Calculated properties

| formula | space group | system | method | computed band gap [eV] | measured |
|---|---|---|---|---|---|
| Hf6Se2S | P-3m1 | no spin | r²SCAN | 0.0 | - |
| cubic perovskite SrGeO3 | - | start: r²SCAN | GW (G0W0@r2SCAN) | 2.6 | band gap 2.7 eV (cubic perovskite) |